Comparing methods with experiment: volume

Gd3SbO3 (C2/m): expt.: 19.30 Å³/atom (293 K, diffraction) | calculated: r2SCAN 19.3 Å³/atom; PBE 19.61 Å³/atom
MnSO4·5H2O (P-1): expt.: 9.04 Å³/atom (diffraction) | calculated: r²SCAN+U+rVV10 8.68 Å³/atom
Ba2BiSbO6 (R-3): expt.: 15.66 Å³/atom (diffraction); 15.66 Å³/atom (diffraction) | calculated: vdW-DF 17.16 Å³/atom; PBE 16.16 Å³/atom; HSE06 15.62 Å³/atom; PBEsol 15.55 Å³/atom; LDA 15.19 Å³/atom; GAM 16.31 Å³/atom; r2SCAN 15.72 Å³/atom; MACE-MPA-0 (machine-learned potential) 16.32 Å³/atom
YTiGe (P4/nmm): expt.: 20.85 Å³/atom (diffraction) | calculated: PBE 21.14 Å³/atom; optB88-vdW 21.11 Å³/atom; PBEsol 20.34 Å³/atom; r2SCAN 21 Å³/atom; MACE-MPA-0 (machine-learned potential) 20.9 Å³/atom; HSE06 20.91 Å³/atom; PET-OMat-S (machine-learned potential) 21.06 Å³/atom; LDA 19.72 Å³/atom
RbHgSbSe3 (P21/c): expt.: 30.79 Å³/atom (diffraction) | calculated: r2SCAN 32.4 Å³/atom; PET-OMAD-S (machine-learned potential) 30.45 Å³/atom; PBEsol 30.5 Å³/atom; HSE06 33.23 Å³/atom; r²SCAN+rVV10 30.84 Å³/atom
BaNi2V2O8 (R-3): expt.: 12.55 Å³/atom (diffraction); 12.58 Å³/atom (diffraction) | calculated: PBEsol 12.24 Å³/atom; CHGNet 0.3.0 (machine-learned potential) 13.41 Å³/atom; r2SCAN 12.58 Å³/atom; PBE+U 13.19 Å³/atom; r²SCAN+U 12.68 Å³/atom; PBE 13.05 Å³/atom; r²SCAN+rVV10 12.3 Å³/atom
Sc2(SeO3)(SeO4)(TeO3) (P21/c): expt.: 14.64 Å³/atom (298 K, diffraction) | calculated: r2SCAN 14.81 Å³/atom; r²SCAN+rVV10 14.43 Å³/atom
C6H4N4O2Zn (P212121): expt.: 11.70 Å³/atom (293 K, diffraction) | calculated: r²SCAN+rVV10 10.87 Å³/atom
BiTh2N2 (I4/mmm): expt.: 22.62 Å³/atom (diffraction) | calculated: r2SCAN 23.42 Å³/atom; PBEsol 22.56 Å³/atom; SCAN 23.16 Å³/atom; r²SCAN+rVV10 23.05 Å³/atom; the RPA on the volume (on r²SCAN's orbitals) 23.05 Å³/atom; HSE06 23.25 Å³/atom; PET-OMat-S (machine-learned potential) 23.65 Å³/atom; PBE 23.53 Å³/atom
Na6UMo4O18 (P-1): expt.: 14.95 Å³/atom (diffraction) | calculated: r2SCAN 15.01 Å³/atom
C2H3KN4O4 (P21/c): expt.: 11.22 Å³/atom (296 K, diffraction) | calculated: r²SCAN+rVV10 10.6 Å³/atom
Na4CP2O7·2H2O (P-4): expt.: 11.65 Å³/atom (diffraction) | calculated: r²SCAN+rVV10 11.13 Å³/atom